Calculated properties

We ran HISS on Pb3ZnS4 (space group P4/mmm) and found that its lowest zone-center optical phonon frequency (negative if imaginary) is -153.9 cm-1. We ran r²SCAN+D3(BJ) on Mg2SeBr2 (space group P-3m1) and found that its harmonic average of the effective mass of holes over crystal directions is 0.559 m_e. When InSbGeTe4 (space group R3m) (-2% equibiaxial strain in (0001)) is calculated with HSEsol+SOC (remark: doubtful: the gap is so narrow that the bands may be crossed or inverted), the calculated band gap is 0.05 eV. We ran PBEsol+D3 on zinc-blende SrO (space group F-43m) and found that its volume per atom is 20.9 Å³/atom. In experiments on SrO (Fm-3m), the volume is 17.01 Å³/atom (diffraction).